First-principles data

| Formula | Symmetry | Case | Functional | Calculated bandgap energy [eV] | expt. |
|---|---|---|---|---|---|
| MgPt₄ZnSb | P4/mmm, #123 | - | HSE12+SOC | 0.00 | - |
| Hf3ZrSe8 | P-3m1 | - | PBE0-1/3 | 2.16 | - |
| V₆RuMo | Amm2, #38 | - | rSCAN | 0.00 | - |
| rutile VO₂ | - | - | SCAN+rVV10 | 0.00 | VO2 (monoclinic M1, P21/c): band gap = 0.7 eV (approximate, insulating phase below 68 C) |
| γ-GeTe | Pnma, #62 | +2% biaxial strain in the (001) plane | rVV10 | 0.75 | unstrained GeTe (amorphous): optical gap = 0.7 eV (298 K, Tauc gap) |
| Ba₂ScAuO₄ | P4/mmm, #123 | - | hybrid DFT (HSE06) | 3.07 | - |
| InGaZnO4 | R3m | +1.5% shear strain between [0001] and [11-20] | GW (G0W0@r²SCAN) | 3.10 | unstrained InGaZnO4 (R-3m): band gap = 3.5 eV (single crystal) |
| Cd₄Cu₄As₃P | I4mm, #107 | - | HISS | 0.00 | - |
| MgGaAlSeSTe₂ | P1, #1 | +1.5% biaxial strain in the (010) plane, other dimensions held | evGW@r²SCAN | 3.39 | - |
| Pt₃GeSi₂ | Cm, #8 | - | DFT (r2SCAN) | 0.00 | - |
| n = 3 Ruddlesden–Popper Sr₄Ti₃O₁₀ | - | -1% biaxial strain in the (001) plane | hybrid DFT (HSE06) | 3.32 | Sr4Ti3O10 (I4/mmm): band gap = 3.39 eV (film, 49.3 nm, in the basal plane, ellipsometry and reflectivity) |
| Li₃VS₃Se | R3m, #160 | - | AM05 | 1.79 | - |
| MgCd₃SeTeS₂ | Amm2, #38 | - | GW (G0W0@PBEsol) | 1.59 | - |
| Si2S3Se | P1 | - | DSH | 4.41 | - |
| ScAl2N3 | P-6m2 | - | DFT (r2SCAN) | 2.85 | - |
| ZrGe₅N₈ | R3̄m, #166 | - | hybrid DFT (HSE06) | 2.14 | - |